Simulation summary

Calculations on a neutral Al-on-In antisite in ordered InGa0.5Al0.5O3 in P-6m2 (30-atom cell, μi = μi(pure element)) with RPBE (remark: doubtful: it includes the strain energy of another functional's geometry) yield a formation energy of -3.7 eV.
Calculations on the (11-20) surface of Ce2NAs in R-3m (5.6-Å-thick slab) with DFT (PBEsol) yield a WF of 3.0 eV.
Calculations on Hf2Co3GeSi3 in Amm2 with MACE-MPA-0 (machine-learned potential) yield a Debye temperature from elastic wave velocities of 343.9 K.
Calculations on the (100) surface of Ge2Si in C2/m (11.9 Å film, hydrogen-capped) with DFT (PBE) (remark: doubtful: it includes the strain energy of another functional's geometry) yield a γ (relative to bulk and molecular H2) of 0.268 J/m2.
With PET-OMAD-S (machine-learned potential), we obtain for LuCuNI in P3m1 an average volume per atom of 19 Å³ per atom.
Calculations on a Sb dopant on a P site (site 4 of 5) in ordered In0.6Al0.4P in Cm (on 1 of 15 sublattice sites) with HSE06 hybrid DFT yield a calculated largest eigenvalue gap in the neighborhood of the Fermi level of 1.513 eV and a calculated highest occupied to lowest unoccupied eigenvalue gap of 1.513 eV. In experiments on In0.6Al0.4P (alloy, P63mc), the band gap is 2.23 eV (nanostructure, 300 K, photoluminescence).
Calculations on ordered Hf0.5Ti0.5Ge in Pmma with DFT (PBEsol) yield a unit-cell edge length a of 7.551 Å, a b-axis lattice constant of 3.790 Å and a unit-cell parameter c of 4.726 Å.
Calculations on the (100) surface of ordered In0.75Ga0.25Te0.5Se0.5 in C2 (4.1-Å-thick slab) with HSE06 hybrid DFT yield a calculated direct band gap of 2.280 eV.
With DFT-LDA, we obtain for the (10-10) surface of wurtzite aluminum nitride (10.7-Å-thick slab) a surface formation energy of 2.5 J/m2.
Calculations on PtSTe in P3m1 with DFT-LDA yield a density of states N(E) averaged over approximately EF ± 0.4 eV of 0.286 states/eV per atom.
Calculations on a (110) film of ZnS (about 10 Å thick, with Te for the outermost S) with SCAN yield an ionization energy of 4.7 eV.
Calculations on the (110) surface of ordered Hf0.5Ti0.5N in P4/mmm (6.6-Å-thick slab) with DFT (PBEsol) yield a surface formation energy of 1.5 J/m2.
Calculations on a (11-20) film of niobium nitride (thickness ≈ 9 Å) with DFT (PBE) yield a density of states N(E) averaged over approximately EF ± 0.2 eV of 0.556 states/eV per atom.
With DFT (PBE), we obtain for NbReSi in P-62m a unit-cell edge length a of 6.866 Å, a unit-cell parameter c of 3.316 Å, a density ρ of 11.31 g/cm3, a mean nearest-neighbour (NN) spacing of 2.544 Å and a min. internuclear distance of 2.428 Å. Experiment gives it a = 6.719, c = 3.485 Å (hexagonal ZrNiAl-type, 300 K, powder XRD).
Calculations on Pb substituting for In (site 1 of 2) in InGaPSb in Pm (1 in 8) with PET-OMat-S+D3(BJ) (machine-learned potential) yield a substitution energy of 0.9 eV.
With DFT (PBEsol), we obtain for a Ge dopant on a P site in ordered AlP0.5As0.5 in P-4m2 (on 1 of 8 sublattice sites) a unit-cell edge length a of 3.961 Å, a unit-cell parameter c of 5.590 Å, a ⟨dNN⟩ (dopant site, 4-fold coordination) of 2.454 Å and a relative variation of the volume per atom of 1.016 %.